{"formula": "LaScN2", "sg": "R3m", "xc": "PBEsol", "cell volume per atom [Å^3/atom]": 14}
{"formula": "Sc2AuIn", "sg": "P4/mmm", "case": "at 1 GPa", "xc": "r2SCAN", "cell volume per atom [Å^3/atom]": 21}
{"formula": "PbMgSSe", "sg": "P6₃mc, no. 186", "case": "under an applied pressure of 1 GPa", "xc": "LDA", "cell volume per atom [Å^3/atom]": 25}
{"formula": "MgH₄O₂I₂", "sg": "C2/m, no. 12", "xc": "r2SCAN", "cell volume per atom [Å^3/atom]": 20}
{"formula": "TiFe2Co2Au", "sg": "Imm2", "xc": "PBEsol", "remark": "doubtful", "cell volume per atom [Å^3/atom]": 12}
{"formula": "ScAlN₂", "sg": "P4/mmm, no. 123", "case": "+1.6% isotropic strain within the (001) plane", "xc": "r2SCAN", "cell volume per atom [Å^3/atom]": 10}
{"formula": "Cs₂PoBrCl₅", "sg": "I4mm, no. 107", "case": "+1% isotropic strain within the (100) plane", "xc": "PBEsol", "cell volume per atom [Å^3/atom]": 34}
{"formula": "half-Heusler HfPdSn", "case": "-1.2% isotropic strain within the (111) plane", "xc": "PBEsol", "cell volume per atom [Å^3/atom]": 20, "measured": "unstrained HfPdSn (F-43m): volume 20.83 Å³/atom (diffraction)"}
{"formula": "Y₃GaO₆", "sg": "Cmc2₁, no. 36", "case": "under an applied pressure of 4 GPa", "xc": "N12", "cell volume per atom [Å^3/atom]": 13}
{"formula": "Ag₂CdSnSe₂Te₂", "sg": "Fmm2, no. 42", "xc": "r2SCAN+rVV10", "cell volume per atom [Å^3/atom]": 30}
{"formula": "W₃MoS₂Se₆", "sg": "P3m1, no. 156", "case": "-0.75% isotropic strain within the (0001) plane", "xc": "HSE06+D3(BJ)", "cell volume per atom [Å^3/atom]": 18}
{"formula": "MgSb₂", "sg": "Pna2₁, no. 33", "xc": "MACE-MPA-0 (machine-learned potential)", "cell volume per atom [Å^3/atom]": 36}
{"formula": "NaAcPb₂SeS₃", "sg": "Immm, no. 71", "xc": "PBEsol", "cell volume per atom [Å^3/atom]": 27}
{"formula": "LiC₂HO₂", "sg": "P1̄, no. 2", "xc": "PBEsol", "cell volume per atom [Å^3/atom]": 10, "measured": "volume 9.79 Å³/atom (120 K, diffraction)"}
{"formula": "Sc₂GaAl₃P₆", "sg": "P31m, no. 157", "xc": "r2SCAN", "cell volume per atom [Å^3/atom]": 22}
{"formula": "HfMoN", "sg": "P4/nmm, no. 129", "xc": "HSE06", "cell volume per atom [Å^3/atom]": 13}